{"compound": "chalcopyrite CdSnP2", "space_group": "I-42d", "method": "PBE+D3", "longitudinal speed of sound [km/s]": 4.59, "transverse speed of sound [km/s]": 2.44, "Debye temperature [K]": 274, "expt.": "Debye temperature = 264 K (chalcopyrite)"}
{"compound": "CoBr2", "space_group": "P-3m1", "system": "r2SCAN+U+rVV10 relaxed structure", "method": "G₀W₀@HSE06", "theoretical least direct gap [eV]": 4.94, "expt.": "CoBr2 (P-3m1): band gap = 3.0 eV (film, 1 layer, scanning tunnelling spectroscopy)"}
{"compound": "Cr2SiO4", "space_group": "Fddd", "method": "SCAN", "lattice constant a [Å]": 5.684, "lattice constant b [Å]": 9.646, "lattice constant c [Å]": 11.079, "expt.": "a = 5.701, b = 9.585, c = 11.165 Å (diffraction, on the paper's own axes)"}
{"compound": "Rb2In2(Te4O10)(TeO3)2", "space_group": "P-1", "method": "HSE06, corrected for spin-orbit coupling", "formation energy [eV/atom]": -1.24}
{"compound": "CsYTe3O8", "space_group": "R-3", "system": "at the r2SCAN geometry", "method": "LC-ωPBE", "theoretical band gap [eV]": 9.79}
{"compound": "gamma-CuI", "space_group": "F-43m", "method": "r²SCANh", "TO phonon at Γ [cm⁻¹]": 128, "expt.": "zone-centre TO phonon = 124 cm⁻¹ (zincblende)"}
{"compound": "KGaSnSe4", "space_group": "I222", "system": "on the r2SCAN+rVV10 structure", "method": "G0W0 and the Bethe-Salpeter equation, for the lowest exciton, which may be dark or indirect", "theoretical optical gap [eV]": 2.94, "expt.": "KGaSnSe4 (γ, cubic, Pa-3): band gap = 2.1 eV"}
{"compound": "spinel ZnGa2O4", "space_group": "Fd-3m", "method": "DFT (PBEsol)", "formation energy [eV/atom]": -1.85}
{"compound": "CsCl-type CsI", "space_group": "Pm-3m", "system": "at the r2SCAN+rVV10 geometry", "method": "LAK", "theoretical least direct gap [eV]": 4.59, "expt.": "band gap = 6.2 eV"}
{"compound": "cubic Laves phase YFe2", "method": "LAK", "net magnetic moment [μB/atom]": 1.25, "expt.": "saturation moment per atom = 0.967 μB (0 K)"}
{"compound": "ZrCl3", "space_group": "P6_3/mcm", "method": "HSE06+D3", "theoretical band gap [eV]": 1.12}
{"compound": "alpha-WSi2", "method": "rVV10", "volume [Å³/atom]": 13.9, "expt.": "volume = 13.48 Å³/atom (diffraction)"}
{"compound": "Na2In2GeS6", "space_group": "Cc", "method": "r²SCANh", "theoretical least direct gap [eV]": 3.47, "expt.": "band gap = 3.17 eV (powder, 298 K, UV-vis diffuse reflectance)"}
{"compound": "Li2GeO3", "space_group": "Cmc21", "method": "r²SCAN+D3", "static dielectric constant": 6.3, "expt.": "static permittivity = 9.5"}
{"compound": "β-RuP4", "space_group": "P-1", "method": "r²SCAN-L", "volume [Å³/atom]": 15.8, "expt.": "volume = 15.44 Å³/atom (diffraction)"}
{"compound": "orthorhombic perovskite AgNbO3", "space_group": "Pbcm", "method": "DFT (r2SCAN)", "lattice constant a [Å]": 5.575, "lattice constant b [Å]": 5.639, "lattice constant c [Å]": 15.579, "expt.": "a = 5.546, b = 5.603, c = 15.636 Å (292 K, diffraction, on the paper's own axes)"}
{"compound": "cubic KCoF3", "system": "based on the r²SCAN + U crystal structure", "method": "DFT (PBEsol)", "remark": "on the structure from r²SCAN+U", "electronic permittivity": 3.30, "expt.": "electronic permittivity = 2.25 (cubic perovskite)"}
{"compound": "IrGe", "space_group": "Pnma", "method": "DFT (PBEsol)", "volume [Å³/atom]": 15.4, "expt.": "volume = 15.37 Å³/atom (diffraction)"}
{"compound": "rock-salt UO", "method": "revPBE+D3", "spin moment of U [μB]": 1.53}
{"compound": "chalcopyrite CuInTe2", "system": "at the r2SCAN+rVV10 geometry", "method": "r²SCAN+rVV10 with independent particles and HSE06's gap", "electronic permittivity": 10.3, "expt.": "electronic permittivity = 9.3"}
{"compound": "Eu3In2P4", "space_group": "Pnnm", "method": "PBE0", "net magnetic moment [μB/atom]": 2.33}
{"compound": "B19 TiPd", "space_group": "Pmma", "method": "hybrid DFT (HSE06)", "net magnetic moment [μB/atom]": 0.65}
{"compound": "Ba2Cu3O4Cl2", "space_group": "I4/mmm", "method": "r²SCAN+D3", "theoretical band gap [eV]": 0.00}
{"compound": "KBiSe2", "space_group": "R-3m", "method": "AM05", "formation energy [eV/atom]": -0.78}
{"compound": "chalcostibite CuSbS2", "space_group": "Pnma", "method": "PBE+D3", "volume [Å³/atom]": 20.1, "expt.": "volume = 20.69 Å³/atom (diffraction)"}
{"compound": "Ba3ThSe7", "space_group": "Imm2", "system": "at the r2SCAN+rVV10 geometry", "method": "PBEsol with ACBN0's U's", "theoretical band gap [eV]": 1.54}
{"compound": "Cs2AgSbCl6 double perovskite", "method": "PBE+D3", "formation energy [eV/atom]": -1.43}
{"compound": "K2AgIn3Se6", "space_group": "C2/c", "system": "at the r2SCAN+rVV10 geometry", "method": "r²SCANh", "theoretical band gap [eV]": 2.17}
{"compound": "ErBiW2O9", "space_group": "Pnma", "method": "r²SCAN0", "remark": "4f levels left out", "theoretical band gap [eV]": 5.26}
{"compound": "monoclinic BiMnO3", "space_group": "C2/c", "method": "DFT (PBE)", "net magnetic moment [μB/atom]": 0.80, "expt.": "saturation moment per atom = 0.72 μB (monoclinic distorted perovskite, ceramic, 5 K, magnetometry)"}
{"compound": "cubic elpasolite Cs2KMnF6", "method": "HSE06+D3", "isotropic shear modulus [GPa]": 19.5, "isotropic Young's modulus [GPa]": 50.1, "isotropic Poisson's ratio": 0.287}
{"compound": "BaMn2P2", "space_group": "I4/mmm", "method": "r²SCAN0", "theoretical least direct gap [eV]": 2.29}